Calculated properties

Mg4LaCu (P-62m), neutral Mg-on-La antisite, 54-atom cell / HSEsol / density of states within about 0.4 eV of the Fermi energy: 0.490 states/eV per atom
Cd₄SnSe₅ (#12), Bi(Cd) (site 1 of 2), 1 out of 12 / OFR2 / density of states within about 0.4 eV of the Fermi energy: 0.096 states/eV per atom
Ruddlesden-Popper strontium orthotitanate, Lu(Sr), 1 out of 10 / DSH (remark: doubtful) / total spin magnetic moment of the cell: 0.500 μB / largest on-site spin moment: 0.107 μB
MgMn₂O₈ (#164), 2D slab, 3 ML / rVV10 / CBM depth below vacuum: 6.91 eV
MnAu₄Ag (#123), Ni(Mn), 1 out of 4 / PBEsol+DMFT (remark: not the ground state) / largest long-lived d-shell local moment in the paramagnetic state: 3.945 μB / max. instantaneous d moment: 4.024 μB
MgZrPtPd(110) surface (#216), 13.7 Å thick layer / DFT-LDA / workfunction: 4.17 eV
FeCo₃Ni₈ (#162) / DFT-LDA / theoretical energy band gap: 0.00 eV
BeCd4SSe4 (R3m), (11-20) surface, 8.2 Å film / N12-SX / ionisation energy: 6.20 eV
ordered PbSe₀.₅Te₀.₅ (#129) / HSE12 / theoretical energy band gap: 0.96 eV; vs experiment: PbSe0.5Te0.5 (alloy, Fm-3m): band gap 0.3 eV (300 K, optical gap)
LaPtGe₂(001) surface (#63), 11.0 Å thick layer / HSE / workfunction: 3.88 eV
W7Mo5 (C2/m) / EAM (force field) / GH: 142.2 GPa / E_VRH: 366.9 GPa / ν (Hill average): 0.290 / polycrystalline longitudinal sound velocity: 5.585 km s⁻¹ / shear sound speed (polycrystalline): 3.037 km s⁻¹ / Debye temperature from elastic wave velocities: 401.5 K
Ca₂HfO₄ (#55) / r²SCAN (remark: doubtful: two programs disagree under PBEsol) / mean distance to the closest neighbouring atom: 2.159 Å
Sr₃CaPt₂Pd (#160) / r²SCAN / atomic volume: 27.3 Å3/atom
Hf₂V₂C₃ (#12) / GGA-PBEsol / unit-cell edge length a: 10.63 Å / cell parameter along the b axis: 3.130 Å / cell length c: 5.223 Å / ρ: 9.916 g/cm3 / mean distance to the closest neighbouring atom: 2.076 Å / β angle of the conventional unit cell: 107.5 degrees
Hf₄IrAu (#123), In(Au), x_In = 25% / r²SCAN / density of states within about 0.4 eV of the Fermi energy: 0.540 states/eV per atom
orthorhombic BeSiN2 (Pna21), Ru substituting for Si, 1 in 16 / HSE / theoretical largest energy gap near the Fermi level: 2.901 eV / theoretical energy separation between the highest filled and lowest empty states: 2.901 eV